Computed values

r²SCAN gives YMg6Zr (space group #187) a V/N of 23.3 Å^3/atom.
r²SCAN gives Ti2IrAl (space group #216) a V/N of 15.1 Å^3/atom.
r²SCAN gives CuIn (space group #63) a V/N of 17.4 Å^3/atom.
r2SCAN+rVV10 predicts that NaAgPuSe3 (space group Cmcm) has a V/N of 25.0 Å^3/atom.
r2SCAN+rVV10 gives C6H18N4O6 (space group #14) a V/N of 8.1 Å^3/atom. As measured, it has a volume of 8.77 Å³/atom (295 K, diffraction).
r2SCAN+rVV10 gives C26H20N6 (space group #2) a V/N of 9.6 Å^3/atom.
r2SCAN+rVV10 predicts that CsRaNbS4 (space group P21/m) has a V/N of 32.4 Å^3/atom.
r²SCAN gives FeCo5Al6 (space group Cmmm) a V/N of 11.3 Å^3/atom.
r2SCAN+rVV10 predicts that Ca6Bi2AsP (space group #14) has a V/N of 31.6 Å^3/atom.
r²SCAN predicts that Li2Zr2Ir2SnGe (space group #115) has a V/N of 16.1 Å^3/atom.
r²SCAN gives Al2UO6 (space group #12) a V/N of 10.7 Å^3/atom.
r2SCAN+U gives LiHgPu2O8 (space group #65) a V/N of 13.9 Å^3/atom.